Calculated properties

At the r2SCAN+U level, Cl5Fr3Ni (Cmcm) shows a largest atomic moment of 1.67 μB, a magnetisation of 0.00 T and a lead of parallel spins over the best other order of -6 meV per magnetic atom. At the r2SCAN+rVV10 level, InMnSn2Te2 (P-3m1) shows a largest atomic moment of 4.29 μB, a magnetisation of 0.00 T and a lead of parallel spins over the best other order of -223 meV per magnetic atom. At the r2SCAN level, Ac2Cu2O5 (P4_2/mmc) shows a largest atomic moment of 0.50 μB, a magnetisation of 0.00 T and a lead of parallel spins over the best other order of -53 meV per magnetic atom. At the r2SCAN+rVV10 level, Fe2O5V (P-1) shows a largest atomic moment of 3.80 μB, a magnetisation of 0.58 T, a size of the spin polarisation at Fermi level of 100 % and a lead of parallel spins over the best other order of -139 meV per magnetic atom. At the r2SCAN level, Cl6Mn2Na (C2) shows a largest atomic moment of 4.16 μB, a magnetisation of 0.53 T, a size of the spin polarisation at Fermi level of 100 % and a lead of parallel spins over the best other order of 19 meV per magnetic atom. Experiment gives GaNi3 (Pm-3m) a saturation moment per atom of 0.029 μB (doped with 0.1 at.% Fe; printed per Fe atom, magnetization). At the r2SCAN+rVV10 level, L12 GaNi3 shows a largest atomic moment of 0.37 μB, a magnetisation of 0.25 T, a size of the spin polarisation at Fermi level of 59 % and a lead of parallel spins over the best other order of 29 meV per magnetic atom. At the r2SCAN level, Mn3NaTe4 (R-3m) (remark: the magnetic order is undecided) shows a largest atomic moment of 4.34 μB, a magnetisation of 0.00 T, a size of the spin polarisation at Fermi level of 0.0 % and a lead of parallel spins over the best other order of -18.2 meV per magnetic atom. At the r2SCAN level, As2MnNi2V (P-4m2) shows a largest atomic moment of 3.91 μB, a magnetisation of 0.79 T, a size of the spin polarisation at Fermi level of 100 % and a lead of parallel spins over the best other order of 57 meV per magnetic atom. According to r2SCAN, NbCrSi (P-62m) has a largest atomic moment of 2.36 μB, a magnetisation of 0.58 T, a size of the spin polarisation at Fermi level of 29 % and a lead of parallel spins over the best other order of 46 meV per magnetic atom. At the r2SCAN level, NiSbTh (P-62m) (remark: the magnetic order is undecided) shows a largest atomic moment of 0.12 μB, a magnetisation of 0.05 T, a size of the spin polarisation at Fermi level of 1 % and a lead of parallel spins over the best other order of 2.4 meV per magnetic atom. At the r2SCAN level, CrN6P2Si (Cm) (remark: the magnetic order is undecided) shows a largest atomic moment of 1.92 μB, a magnetisation of 0.26 T, a size of the spin polarisation at Fermi level of 100 % and a lead of parallel spins over the best other order of 3 meV per magnetic atom. According to r2SCAN+U, Fe3O8Pb4 (Amm2) has a largest atomic moment of 3.87 μB, a magnetisation of 0.05 T and a lead of parallel spins over the best other order of -172.3 meV per magnetic atom. At the r2SCAN level, Gd2Ge3Zn6 (P-62m) shows a largest atomic moment of 7.11 μB, a magnetisation of 0.00 T, a size of the spin polarisation at Fermi level of 0.0 % and a lead of parallel spins over the best other order of -13 meV per magnetic atom. At the r2SCAN+U level, MnO5V2 (C2/c) shows a largest atomic moment of 4.17 μB. In experiments on NaMnO2 (C2/m), the ordered moment is 2.92 μB (for Mn, neutron powder diffraction). At the r2SCAN+U+rVV10 level, NaMnO2 (Pnma) shows a largest atomic moment of 3.29 μB, a magnetisation of 0.00 T and a lead of parallel spins over the best other order of -46 meV per magnetic atom. At the r2SCAN level, BaCo2KO6 (Pmc2_1) shows a largest atomic moment of 2.62 μB, a magnetisation of 0.00 T and a lead of parallel spins over the best other order of -293 meV per magnetic atom.